First-principles data

Q: What does r2SCAN give for Cs2BaH4 (I4/mmm)?
A: The ΔE<sub>f</sub> is -0.36 eV atom⁻¹.

Task: estimate the LAK result for trigonal C<sub>3</sub>Si<sub>2</sub>V (P3m1, No. 156).
Answer: DOS near E<sub>F</sub> (about ±0.2 eV) 0.180 states/eV per atom, degree of spin polarisation around E<sub>F</sub> 72.93 % and largest local spin magnetic moment μ<sub>spin</sub> 0.924 μB

Q: What does PBEsol give for monoclinic CaGeHfO<sub>5</sub> (C2/c, No. 15) (under biaxial strain of +3% in the (001) plane) (remark: without LO-TO splitting)?
A: The highest Γ-point phonon frequency is 834 cm-1.

Q: What does PET-MAD-S 1.6+D3(BJ) (machine-learned potential) give for beta-white P (at p = 0.5 GPa)?
A: The cell volume per atom is 24.6 A^3/atom.
Experimentally, P (P-1) at ambient pressure has a volume of 26.47 Å³/atom (158 K, diffraction).

Task: estimate the r2SCAN result for orthorhombic Ga<sub>3</sub>TiV<sub>2</sub> (Cmmm, No. 65) (+1.2% uniaxial deformation along [010]).
Answer: DOS near E<sub>F</sub> (about ±0.2 eV) 0.486 states/eV per atom, elastic strain energy 0.700 meV atom⁻¹ and σ<sub>uniaxial</sub> (tensile > 0) 1.339 GPa

Task: estimate the OFR2 result for tetragonal Ta<sub>5</sub>V (P4/mmm, No. 123) (+3% uniaxial deformation along [110]).
Answer: DOS near E<sub>F</sub> (about ±0.2 eV) 1.447 states/eV per atom, elastic strain energy 7.559 meV atom⁻¹ and σ<sub>uniaxial</sub> (tensile > 0) 4.569 GPa

Q: What does EAM (force field) give for orthorhombic Mg<sub>3</sub>Pd<sub>6</sub>Ti<sub>2</sub>Zr (Immm, No. 71)?
A: The shear sound speed (polycrystalline) is 2.140 km s⁻¹ and the θ<sub>D</sub>^el is 277.4 K.

Task: estimate the r²SCAN+D3(BJ) result for triclinic GeSe<sub>8</sub>SiSn<sub>2</sub> (P-1, No. 2).
Answer: average nearest-neighbor distance around Si (CN = 6) 2.508 angstrom

Task: estimate the PBEsol result for orthorhombic Ca<sub>2</sub>Pd<sub>2</sub>Si (Immm, No. 71).
Answer: ΔE<sub>f</sub> -0.78 eV atom⁻¹

Q: What does PET-MAD-S 1.6+D3(BJ) (machine-learned potential) give for RbAuS2 (P4/mbm) (remark: without LO-TO splitting)?
A: The highest Γ-point phonon frequency is 338 cm-1.

Q: What does HSE06 give for hexagonal AgAuNa<sub>2</sub>Se<sub>2</sub> (P-6m2, No. 187) (same cell size and shape as Na<sub>2</sub>AgAuTe<sub>2</sub>) (remark: without LO-TO splitting)?
A: The highest Γ-point phonon frequency is 151 cm-1.

Q: What does r2SCAN give for SrGa2O4 (P21/m) (on the lattice of SrIn2O4)?
A: The frequency of the lowest Γ-point optical mode (negative values denote imaginary frequencies) is -169.8 cm-1, the mean electronic dielectric constant ε<sub>∞</sub> is 3.794 and the n<sub>∞</sub> (orientational average) is 1.948.